AcFePb₂O₆ (R3)
functional: PBEsol+SOC
maximum atom-resolved spin moment: 3.936 Bohr magnetons
magnitude of the largest atomic orbital magnetic moment: 0.018 Bohr magnetons

(110) Fr₃FeF₆ surface (Fm3̄m), 6.8 Å thin film
functional: DFT-PBEsol
maximum atom-resolved spin moment: 3.995 Bohr magnetons

(112̄0) AuCoO₂ surface (R3̄m), 10.0 Å thin film
functional: DFT-r2SCAN
maximum atom-resolved spin moment: 2.646 Bohr magnetons

RhPt₂ZnO₆ (Cmmm)
functional: DFT-PBEsol
remark: doubtful: the k-mesh, or the interpolation on it, may be too coarse
maximum atom-resolved spin moment: 0.275 Bohr magnetons

(112̄0) SrRuFeO₆ surface (P312), 5.0 Å thin film
functional: PBEsol+SOC
maximum atom-resolved spin moment: 2.890 Bohr magnetons
magnitude of the largest atomic orbital magnetic moment: 0.015 Bohr magnetons

Sr2CuCrO3S (P4/nmm), (100) surface, 7.7 Å film
functional: r²SCAN+rVV10
maximum atom-resolved spin moment: 2.459 Bohr magnetons

NiWO4 (P21/c), (001) surface, 10.0 Å film
functional: DFT-PBEsol
maximum atom-resolved spin moment: 1.508 Bohr magnetons

(110) FeCr₂Se₄ surface (C2/m), 13.6 Å thin film
functional: DFT-HSE06
maximum atom-resolved spin moment: 3.368 Bohr magnetons

CoB2O4 (C2/c)
functional: r²SCAN+rVV10
remark: not the ground state; doubtful: the cell isn't fully relaxed
maximum atom-resolved spin moment: 2.662 Bohr magnetons

La2ZnCrO6 (R-3)
functional: HLE16
maximum atom-resolved spin moment: 2.553 Bohr magnetons

RbCrC₂O₆ (R3̄)
functional: PBEsol+SOC
maximum atom-resolved spin moment: 2.802 Bohr magnetons
magnitude of the largest atomic orbital magnetic moment: 0.036 Bohr magnetons

CuSeO₄ (copper(II) selenate) (P1̄)
functional: DFT-r2SCAN
maximum atom-resolved spin moment: 0.705 Bohr magnetons
measured: CuSeO4 (Pnma): ordered moment = 0.9 μB (for Cu, give or take 0.1, at 7.2 K, by neutron diffraction, on a powder)